SCAN+rVV10 run on Ca1 F2 (space group #225), (110) in-plane biaxial strain of +3%, no out-of-plane cell relaxation finished: electron effective mass = 0.56 m_e
hybrid DFT (HSE06) run on Ge1 Ni1 Rh1 Si3 (space group #6) (remark: doubtful: it includes the strain energy of another functional's geometry) finished: formation energy = -0.43 eV/atom
EAM (force field) run on Ag8 Cu1 (space group #164) finished: bulk modulus = 108 GPa
DFT (r2SCAN) run on CsCl-type USb finished: elastic Debye temperature = 182.2 K
vdW-DF-C09 run on As1 Ba1 O6 Rh1 (space group #163) finished: magnetic moment = 0.22 μB/atom
DFT-PBEsol run on FePd2Ni (space group P2/m), at 12 GPa finished: theoretical band gap = 0.00 eV
DFT-PBEsol run on Rb3FeH6 (space group Fm-3m) finished: formation energy = -0.15 eV/atom
BLYP run on Ta2GaC MAX phase (space group P63/mmc), -1% biaxial strain in the (0001) plane finished: density of states within about 0.2 eV of the Fermi level = 0.429 states/eV per atom, energy relative to the unstrained cell = 2.254 meV/atom, mean in-plane stress, positive in tension = -2.451 GPa
DFT (LDA) run on Ge1 S5 Sr4 (space group #87) (remark: doubtful: it includes the strain energy of another functional's geometry) finished: formation energy = -2.01 eV/atom
r²SCAN+D3(BJ) run on Ge1 Pd1 S4 (space group #10) finished: electron effective mass = 0.36 m_e
DFT-PBEsol run on half-Heusler ErNiSb (space group F-43m), -1% biaxial strain in the (110) plane finished: volume = 20.1 Å³/atom [expt.: unstrained ErNiSb (F-43m): volume = 20.55 Å³/atom (diffraction)]
DFT-PBEsol run on Ag3 Pt1 (space group #221), strained +2.4% in shear between [001] and [110] finished: density of states within about 0.2 eV of the Fermi level = 0.291 states/eV per atom, mean Fermi velocity = 8.355 10⁵ m/s, energy relative to the unstrained cell = 1.697 meV/atom, shear stress = 1.514 GPa